ScAg₃As₂O₈ [No. 12], at 6 GPa; DFT-PBEsol; calculated lowest direct band-gap energy E_dir: 0.970 eV
B1 aluminum nitride, -1.6% uniaxial strain along [111]; DFT-HSE06; calculated lowest direct band-gap energy E_dir: 7.352 eV; vs observed: AlN (F-43m): smallest direct gap 5.93 eV (film, spectroscopic ellipsometry)
PbCdSSe [No. 156]; DFT-HSE06; calculated lowest direct band-gap energy E_dir: 2.134 eV
magnesium pyrovanadate [No. 12], on the lattice of Cd2V2O7; M08-SO; calculated lowest direct band-gap energy E_dir: 7.750 eV
aluminum niobate [No. 13]; DFT-r2SCAN; calculated lowest direct band-gap energy E_dir: 3.843 eV
LaSbS2F2 [Pmn21], +2.25% biaxial strain in the (001) plane; DD-r2SCANH; calculated lowest direct band-gap energy E_dir: 2.876 eV
Ag₂SiS₃ [No. 9], at 4 GPa; r2SCANh; calculated lowest direct band-gap energy E_dir: 2.798 eV
Rb₅LiSOTe [No. 99]; DFT-HSE06; calculated lowest direct band-gap energy E_dir: 2.447 eV
ordered AlP₀.₇₅Sb₀.₂₅ [No. 38], -3.6% uniaxial strain along [100], other dimensions held; B3PW91; calculated lowest direct band-gap energy E_dir: 1.159 eV
Sr₂Sc₂O₂S₃ [No. 12]; optB86b-vdW; calculated lowest direct band-gap energy E_dir: 2.143 eV
NaAlS₂ [No. 115]; DFT-HSE06; calculated lowest direct band-gap energy E_dir: 3.759 eV
antiperovskite Ca₃SnO [No. 221], +0.75% biaxial strain in the (110) plane; r2SCAN0; calculated lowest direct band-gap energy E_dir: 1.219 eV; ΔE vs. the undeformed cell: 1.178 meV atom⁻¹; ⟨σ∥⟩ (tension positive): 1.116 GPa
ordered CdSnAs₀.₅Sb₁.₅ [No. 5], +1.5% uniaxial strain along [100]; B3LYP+SOC (remark: doubtful: the k-points may have missed a band edge, or a crossing of bands); calculated lowest direct band-gap energy E_dir: 0.379 eV
Au₂HgSiS₃Te [No. 8], +1.5% biaxial strain in the (001) plane; DFT-HSE06; calculated lowest direct band-gap energy E_dir: 1.106 eV; ΔE vs. the undeformed cell: 1.497 meV atom⁻¹; ⟨σ∥⟩ (tension positive): 0.550 GPa
YAgS₂ [No. 164]; DFT-r2SCAN; calculated lowest direct band-gap energy E_dir: 1.969 eV
BaSbO₃ [No. 12]; HLE17; calculated lowest direct band-gap energy E_dir: 2.072 eV; vs observed: BaSbO3 (breathing-distorted cubic perovskite, Fm-3m): smallest direct gap 2.54 eV (powder, 300 K, diffuse reflectance spectroscopy)